Computed values

When V_C⁰ (site 4 of 4) in Sn₅C₄Ge (space group Cm) (30-atom simulation cell, with respect to the elemental phases) is calculated with rVV10, the defect formation enthalpy ΔH_f is -0.90 eV.

When Sn₃SiSSe₇ (space group P1) is calculated with PET-MAD-S 1.6 (machine-learned potential), the formation energy per atom is -0.43 eV per atom.

We ran HSE06@PBE on In₃P₂As (112̄0) (space group P3m1) (4.2 Å thin film) and found that its E_vac − E_VBM is 5.61 eV.

When Hf substituting for Nb in Ta3Nb2C5 (space group R-3m) (16.7% Hf) is calculated with DFT (LDA), the D(E) averaged from about 0.4 eV below to about 0.4 eV above E_F is 0.329 states/eV per atom.

When wurtzite zinc sulfide (101̄0) (space group P6₃mc) (6.6 Å thin film) is calculated with HSE06@PBE, the calculated bandgap is 3.58 eV. Measurements on bulk ZnS (P63mc) find a band gap of 3.87 eV.

We ran DFT-PBE on TiHf₃Si₈ (space group C222) and found that its theoretical density is 7.099 g/cc, its ⟨d_NN⟩ is 2.608 Å, its a-axis length is 8.553 Å, its cell length b is 8.841 Å, its c is 4.999 Å and its mean bond length at the Ti site for 10-fold coordination is 2.754 Å.

We ran PW91 on CuBaP (space group P6₃/mmc) (remark: doubtful: it includes the strain energy of another functional's geometry) and found that its formation energy per atom is -0.83 eV per atom.

When Zn_Ni (site 2 of 2) in Ni₄CoSi₁₀ (space group Immm) (1-in-8 replacement) is calculated with DFT-PBE, the a-axis length is 3.859 Å, the cell length b is 5.494 Å, the c is 19.30 Å, the doped-site bond distance d_avg, averaged over the 8 nearest neighbours is 2.483 Å and the relative change in volume per atom is 3.119 %.

We ran PBE+D3(BJ) on Sb₄S₃Te₃ (space group Cm) and found that its formation energy per atom is -0.19 eV per atom.

When a neutral Na-on-Nb antisite in Na2TaNbO6 (space group R-3) (40-atom cell, from the pure elements) is calculated with DFT (LDA) (remark: doubtful: it includes the strain energy of another functional's geometry), the defect formation enthalpy ΔH_f is 13.54 eV.

When CsCl-type FeCo (1 1 0) (8.0 Å thin film) is calculated with DFT-PBE, the D(E) averaged from about 0.2 eV below to about 0.2 eV above E_F is 0.655 states/eV per atom, the spin polarization near the Fermi level is -59.88 % and the highest spin moment of any atom is 2.890 μB.

We ran DFT-PBEsol on V_Zr⁰ (site 2 of 2) in Zr₃HfC₄ (space group P4/mmm) (32-atom host supercell) and found that its mean radial shift ⟨Δr⟩ of the defect's first neighbours (negative if inward) is 0.089 Å and its maximum displacement of a host atom from its unrelaxed position is 0.095 Å.

We ran DFT-PBE on Hg₂SSe (112̄0) (space group P3m1) (8.5 Å thin film) and found that its calculated smallest direct gap is 0.938 eV.

We ran DFT (r2SCAN) on P substituting for Ge in Sn5Ge3 (space group P-43m) (1 in 12) and found that its substitutional energy is 0.33 eV.

When SnPb₄SeTe₄ (112̄0) (space group R3m) (9.1 Å thin film) is calculated with DFT-PBE, the E_vac − E_VBM is 4.73 eV.

When VSiC2 (space group P3m1) is calculated with PET-MAD-S 1.6 (machine-learned potential), the K_0 is 212 GPa.